Computed values

Ag4CuF6 in P4/mnc, No. 128
functional: r2SCAN
average volume per atom: 13.7 Å3/atom

Ba2GaBiP in P21/m
functional: r2SCAN+rVV10
average volume per atom: 34.6 Å3/atom

hcp gold
functional: r2SCAN
average volume per atom: 17.6 Å3/atom
experiment: volume = 17.77 Å³/atom (diffraction)

Sr5Mg18Si13 in P-62m, No. 189
functional: r2SCAN
average volume per atom: 21.8 Å3/atom

CaAg in Pnma, No. 62
functional: r2SCAN
average volume per atom: 26.7 Å3/atom
experiment: CaAg (Cmcm): volume = 27.22 Å³/atom (diffraction)

BaSr3Ag2 in C2/m
functional: r2SCAN
average volume per atom: 42.4 Å3/atom

Li3Mn2FeO6 in C2/m, No. 12
functional: r2SCAN+U
average volume per atom: 9.1 Å3/atom

Cu2C2N3H2Cl2 in Imma, No. 74
functional: r2SCAN
average volume per atom: 13.2 Å3/atom
experiment: volume = 13.24 Å³/atom (293 K, diffraction)

Nb4Rh3Pt2 in C2/m, No. 12
functional: r2SCAN
average volume per atom: 15.7 Å3/atom

C15H18F2O4 in P21, No. 4
functional: r2SCAN+rVV10
average volume per atom: 8.5 Å3/atom

Nb6MoNi in I4/mmm, No. 139
functional: r2SCAN
average volume per atom: 16.8 Å3/atom

GdI2Cl in C2/m
functional: r2SCAN+rVV10
average volume per atom: 40.8 Å3/atom

NaFe(SeO3)2 in Pnma
functional: r2SCAN+U
average volume per atom: 13.4 Å3/atom

Sc2Rh3Ir3 in Pmmm, No. 47
functional: r2SCAN
average volume per atom: 14.9 Å3/atom

YSc2Ir3 in P4/mmm, No. 123
functional: r2SCAN
average volume per atom: 17.6 Å3/atom

TlSrCuCl4 in P21/m, No. 11
functional: r2SCAN+rVV10
average volume per atom: 25.7 Å3/atom

La2Zn4GaAl3 in P-4m2, No. 115
functional: r2SCAN
average volume per atom: 19.8 Å3/atom

TlGe2Se4 in Cm, No. 8
functional: r2SCAN+rVV10
average volume per atom: 28.4 Å3/atom

SrBiO3 in R-3, No. 148
functional: r2SCAN
average volume per atom: 16.6 Å3/atom
experiment: SrBiO3 (P21/c): volume = 15.38 Å³/atom (diffraction)

Zr11Ni4Zn9 in Cmmm, No. 65
functional: r2SCAN
average volume per atom: 17.5 Å3/atom

MgZn5Ga6 in P2/m, No. 10
functional: r2SCAN
average volume per atom: 16.2 Å3/atom

SrMg2Au2Ga2 in R-3m, No. 166
functional: r2SCAN
average volume per atom: 21.9 Å3/atom

SrCo2GeAs in I4mm
functional: r2SCAN
average volume per atom: 17.8 Å3/atom

Na2Zn3F8 in C2/m, No. 12
functional: r2SCAN
average volume per atom: 12.9 Å3/atom